Computed values

crystal, symmetry, measured, theory, result
VNiO3, P-1, -, r2SCAN+U, calculated least direct gap 1.30 eV
CuTlP2S6, R3, -, HSE06 hybrid DFT, calculated least direct gap 1.60 eV
Pb3Tl4Te2Se3, R-3m, -, HSE06 hybrid DFT, calculated least direct gap 0.81 eV
PdCa2N2, Immm, -, HSEsol, calculated least direct gap 2.10 eV; density 4.86 g/cm³
Mo3SiO8, P3m1, -, HSE06 hybrid DFT, calculated least direct gap 2.30 eV
TlSnI3, Cmcm, -, HSE06 hybrid DFT, calculated least direct gap 2.21 eV
Li5Na7O6, C2, -, HSE06 hybrid DFT, calculated least direct gap 4.28 eV
IrTeBr, Pmmn, -, HSE06 hybrid DFT, calculated least direct gap 0.25 eV
KNb(BO3)2, R-3m, -, HSE06 hybrid DFT, calculated least direct gap 3.83 eV
Fe2Ge2O7, C2/m, -, HSE06 hybrid DFT, calculated least direct gap 3.78 eV; density 4.82 g/cm³
Bi2Au3Rb3, R-3m, -, HSE06 hybrid DFT, calculated least direct gap 1.62 eV
Rb2PtS2, Immm, -, HSEsol, calculated least direct gap 3.02 eV; calculated band gap with spin-orbit coupling 2.39 eV; density 5.60 g/cm³; energy above competing phases -97 meV/atom
epsilon-VO5P, Cc, -, r2SCAN meta-GGA, calculated least direct gap 2.06 eV
TaLuSr2O6, P21/c, -, HSE06 hybrid DFT, calculated least direct gap 4.67 eV
Mg2BaP2, P-3m1, -, HSEsol, calculated least direct gap 2.43 eV; density 3.36 g/cm³; energy above competing phases -120 meV/atom
RbB2F7, C2, -, r2SCAN0, calculated least direct gap 11.41 eV; density 2.09 g/cm³; energy above competing phases 16 meV/atom
Sr2BiScO6, Fm-3m, -, r2SCANh, calculated least direct gap 3.83 eV; density 6.29 g/cm³; energy above competing phases 44 meV/atom
Cr2O3F, Amm2, -, HSE06 hybrid DFT, calculated least direct gap 0.91 eV; density 4.78 g/cm³
YOCl, Pmmn, -, HSE06 hybrid DFT, calculated least direct gap 6.51 eV
α-SbBr3, -, -, r2SCAN+rVV10, calculated least direct gap 3.49 eV
Cu2MgSnS4, I-4, "Cu2MgSnS4 (I-4): band gap 1.55 eV (film, optical absorption)", HSE06 hybrid DFT, calculated least direct gap 1.51 eV
Ag2Te, P63/m, -, DFT (PBE), calculated least direct gap 2.73 eV
Na3NbO4, P-43m, -, HSE06 hybrid DFT, calculated least direct gap 5.69 eV
GaGeTe, R-3m, -, DFT (PBE), calculated least direct gap 0.36 eV
PdBa2F6, Cmce, -, r2SCAN meta-GGA, calculated least direct gap 2.26 eV
SiC2N4, P-4n2, -, HSE06 hybrid DFT, calculated least direct gap 5.88 eV
La3CO2I3, P-1, -, HSE06 hybrid DFT, calculated least direct gap 1.68 eV
TlAgOF2, Cmcm, -, HSE06 hybrid DFT, calculated least direct gap 0.80 eV
HfLi2I6, R3, -, r2SCAN+rVV10, calculated least direct gap 2.46 eV
Li3SCl, R3m, -, HSE06 hybrid DFT, calculated least direct gap 4.29 eV
GaO(OH), R3m, "GaO(OH) (α, Pnma): optical gap 5.27 eV (direct allowed transition, sol-gel dip-coated film on quartz, UV-VIS absorption)", HSE06 hybrid DFT, calculated least direct gap 5.80 eV
ZnSbO2Cl, P21/m, -, HSE06+D3, calculated least direct gap 4.20 eV; density 5.36 g/cm³; energy above competing phases 7 meV/atom